SevenNet-0 (machine-learned potential) run on IrCo2Pt [I-4m2, #119], biaxially strained by +1% in the (100) plane finished: energy relative to the unstrained cell = 0.913 meV/atom, mean in-plane stress, positive in tension = 1.068 GPa
LDA run on ScInAlN3 [Imm2, #44] (remark: doubtful: it includes the strain energy of another functional's geometry) finished: formation energy = -1.2 eV per atom
MACE-MPA-0 (machine-learned potential) run on MoP [Fm-3m, #225] finished: volume = 15 Å³ per atom [experiment: MoP (P-6m2): volume 14.35 Å³/atom (diffraction)]
PBEsol run on WSe2, free-standing 2D crystal finished: ionization potential = 5.1 eV
PBE+D3(BJ) run on In6N5P [P3m1, #156] finished: formation energy = 0.1 eV per atom
PBE run on AgCu2Al [Cmmm, #65] finished: lattice constant a = 5.722 Å, lattice constant b = 6.621 Å, lattice constant c = 2.998 Å, density = 7.658 g/cm³, mean distance to the nearest neighbour = 2.652 Å
PBEsol run on AgPt2BiO4 [I4/mmm, #139] finished: lattice constant a = 4.098 Å, lattice constant c = 13.02 Å, density = 11.72 g/cm³, mean distance to the nearest neighbour = 2.049 Å
PBEsol run on tetragonal Ruddlesden-Popper Sr3Hf2O7 [I4/mmm, #139], pressure: 1.5 GPa finished: hole mass (harmonic mean over directions) = 1.342 m_e
PBEsol run on CdHgO2 [P4/mmm], +2.25% uniaxial strain along [100] finished: volume = 14 Å³ per atom [experiment: unstrained CdHgO2 (C2/m): volume 15.04 Å³/atom (diffraction)]
PET-OMat-S (machine-learned potential) run on Sn5STe4 [I4/mmm] finished: elastic constant C44 = 12.27 GPa, Poisson's ratio (Hill average) = 0.253, longitudinal speed of sound in a polycrystal = 3.286 km/s, transverse speed of sound in a polycrystal = 1.889 km/s, elastic Debye temperature = 198.0 K
PBE run on SnTe, sheet, -0.75% uniaxial strain in its plane, at right angles to a shortest lattice vector (remark: doubtful: the k-points may have missed a band edge, or a crossing of bands) finished: electron affinity = 3.4 eV
LAK run on TaNb2N3 [C2/m, #12], pressure: 15 GPa finished: density of states within about 0.4 eV of the Fermi level = 0.354 states/eV per atom
PBEsol run on VW3 [Cmmm, #65], biaxially strained by +1% in the (001) plane finished: density of states within about 0.2 eV of the Fermi level = 0.482 states/eV per atom, energy relative to the unstrained cell = 4.279 meV/atom, mean in-plane stress, positive in tension = 4.481 GPa
LDA run on MoReTe4 [P-6m2, #187], pressure: 3 GPa finished: net magnetic moment = 0.1 μB per atom
PBE run on PtSb [P63/mmc, #194], in the PtBi lattice finished: elastic constant C13 = 43.12 GPa, elastic constant C33 = 184.1 GPa, elastic constant C44 = 10.28 GPa, Poisson's ratio (Hill average) = 0.365, longitudinal speed of sound in a polycrystal = 3.025 km/s, transverse speed of sound in a polycrystal = 1.395 km/s
PW91 run on L12 AuCu3 [Pm-3m, #221] finished: volume = 13 Å³ per atom [experiment: volume 13.08 Å³/atom (diffraction)]